Simulation summary

AlEu₂O₆Ta in No. 225 by HSE06 → E_form -3.14 eV atom⁻¹
beta-Si3N4 in P63/m by r2SCAN → bulk modulus B 255 GPa; vs experiment: bulk modulus = 234 GPa (β, ceramic, hot-pressed, textured)
LuNi4As2 in P42/mnm by PBEsol+DMFT at 600 K with a fixed double counting → magnetic-ion contribution to the states at the poorer edge of the DMFT gap (0 if there is no gap or a wide band sets it) 0.0 %
Ir₄LaP₄Y in No. 99 by r2SCAN → net spin moment 0.00 μB/atom
BaSn in Cmcm by r2SCAN → E_form -0.85 eV atom⁻¹
Fe₂Li₂O₁₁P₃ in No. 8 by r²SCAN+U → calculated VBM–CBM gap 0.53 eV
Cr₂O₁₆P₄Pb₃ in No. 14 by r²SCAN+U → volume 13.4 Å³/atom; vs experiment: volume = 13.24 Å³/atom (293 K, diffraction)
Be2AsO2 in P3 by r²SCAN+rVV10 → E_form -2.23 eV atom⁻¹
Ca₂MgP₂ in No. 62 by G0W0 from r²SCAN, before the exciton → one-shot GW bandgap before subtracting the exciton binding energy 2.61 eV
Ag₂Li₃O₁₀Tl₅ in No. 12 by r2SCAN → net spin moment 0.00 μB/atom
lithium metathioborate in No. 33 by r2SCAN → volume 14.9 Å³/atom
marcasite-type FeP2 in Pnnm by PBE → volume 12.7 Å³/atom